Computed values

TiWCo4 (P-6m2) was studied in LDA, where its electronic density of states near the Fermi level (within about 0.4 eV) equals 1.506 states/eV per atom, its spin polarization around the Fermi energy equals -4.54 % and its largest atomic spin magnetic moment equals 0.765 μ_B.
Within PBEsol, Zn at the Ga position (Zn_Ga) in chalcopyrite copper gallium diselenide (1 in 8) is found to have a substitution energy of 0.23 eV.
RhCo (#187) was studied in SevenNet-l3i5 (machine-learned potential), where its K_0 equals 184 GPa.
the (111) L12 Ni₃Fe surface (10.2 Å film) was studied in EAM (force field), where its E_surf equals 1.74 J/m².
In at the Si position (In_Si) in Mn₂CdSi (#123) (25% In) was studied in PBEsol, where its electronic density of states near the Fermi level (within about 0.4 eV) equals 0.670 states/eV per atom, its spin polarization around the Fermi energy equals -39.18 %, its net magnetic moment of the simulation cell (spin only) equals 18.7 μ_B and its largest atomic spin magnetic moment equals 2.353 μ_B.
In experiments on bulk CsI3 (Pnma), the band gap is 1.79 eV (single crystal). The (001) facet of cesium triiodide (CsI₃) (#62) (15.1 Å film) was studied in PBEsol, where its calculated E_gap equals 1.93 eV.
When Pd (Fm-3m) is measured, the plasma energy is 6.5 eV (crystalline, Drude range up to 0.16 eV, damping 0.16 eV, optical). Within PBE, face-centered cubic palladium is found to have a free-carrier plasma energy averaged over all directions of 7.013 eV and a mean ρ_0 × λ over crystal directions of 4.339 10⁻¹⁶ Ω m².
Within PBE, the (010) surface of VCoCu (Imm2) (7.0 Å film) is found to have an E_vac − E_F of 4.09 eV.
Measurements on MoTe2 (P63/mmc) find an optical gap of 1.1 eV (monolayer, direct). An atomically thin sheet of hexagonal molybdenum ditelluride (1 layer) was studied in r²SCAN+rVV10, where its calculated E_gap equals 1.19 eV.
Within PBE, Sr3Zr2NbO9 (P-3m1) (remark: doubtful) is found to have an electronic density of states near the Fermi level (within about 0.4 eV) of 0.200 states/eV per atom.
A (0001) film of Si3N4 (about 7 Å thick, with As for the outermost N) was studied in HSE06@PBE, where its calculated E_gap equals 1.95 eV.
The neutral Ge vacancy (V_Ge) in Ge₃Si₃N₈ (#146) (28-atom cell) was studied in PBEsol, where its net magnetic moment of the simulation cell (spin only) equals 4.001 μ_B.
Within WC, W₂CrMoO₁₂ (#25) is found to have a V/N of 13.7 Å³ per atom.
Within PET-MAD-S 1.6 (machine-learned potential), Ti substituting for Nb in NbNiSi (F-43m) (1 in 8) is found to have a substitution energy of -1.45 eV.
AlPb₅S₂Se₂Te₂ (#8) (far pair) was studied in PBE (remark: doubtful: it includes the strain energy of another functional's geometry), where its energy change ΔE on forming the pair from isolated defects equals 0.202 eV.
In experiments on Li3Bi (cubic, Fm-3m), the density is 5.03 g/cm³ (X-ray). Within PBE, Li3Bi (P63/mmc) is found to have a cell parameter a of 4.800 Å, a c of 8.526 Å, a D_calc of 4.487 g cm⁻³, a mean nearest-neighbor separation of 2.769 Å and a minimum atomic pair distance r_min of 2.766 Å.
Within r2SCAN, In₂Al₂P₃Sb (#38) is found to have a V/N of 25.1 Å³ per atom.
Within r2SCAN, the neutral O vacancy (V_O) (site 5 of 7) in ScGaGeSiO₇ (#1) (33-atom cell) is found to have an average displacement of first-nearest-neighbor atoms away from the defect site of -0.372 Å and a maximum host-atom displacement of 0.615 Å.
Ta₃Hf₂C₅ (#139) was studied in WC, where its electronic density of states near the Fermi level (within about 0.4 eV) equals 0.281 states/eV per atom.
In the lab, BaS (Fm-3m) shows a formation enthalpy of -459 kJ/mol (298 K, thermochemical tables). rock-salt BaS (Fm-3m) was studied in r2SCAN, where its enthalpy of formation equals -2.43 eV atom⁻¹.
Within PBE, C54 titanium disilicide (#70) is found to have an electronic density of states near the Fermi level (within about 0.2 eV) of 0.374 states/eV per atom.
Pt at the Mn position (Pt_Mn) in CsCl-type PdMn (1 in 16) was studied in r2SCAN (remark: doubtful: it includes the strain energy of another functional's geometry), where its substitution energy equals 0.38 eV.
In the lab, SiO2 (quartz, P3121) shows a mean surface energy of 0.78 J/m² (powder). the (0001) α-quartz silica surface (10.9 Å film) was studied in MACE-MPA-0 (machine-learned potential), where its E_surf equals 2.20 J/m².
Within PBE, ZrTi2 (P6/mmm) is found to have an electronic density of states near the Fermi level (within about 0.2 eV) of 1.075 states/eV per atom and a mean Fermi speed of 2.529 10⁵ m/s.